DFT results

## fluorite-type PtAl<sub>2</sub>, uniaxial strain ε = -1% along [111]
DFT (LDA) results
V/N: 16.9 Å³/atom
expt.: unstrained PtAl2 (Fm-3m): volume = 17.20 Å³/atom (diffraction)

## Mg2Pb3GeSn2Te8 (C2/m)
DFT-HSE06 results
V/N: 30.9 Å³/atom

## Gd2Si2O7 (C2/m)
DFT-PBEsol results
V/N: 13.3 Å³/atom
expt.: Gd2Si2O7 (P-1): volume = 12.29 Å³/atom (diffraction)

## Rb<sub>2</sub>AgTlF<sub>6</sub> (C2/m), uniaxial strain ε = +1% along [100]
PET-OMAD-S (machine-learned potential) results
V/N: 18.0 Å³/atom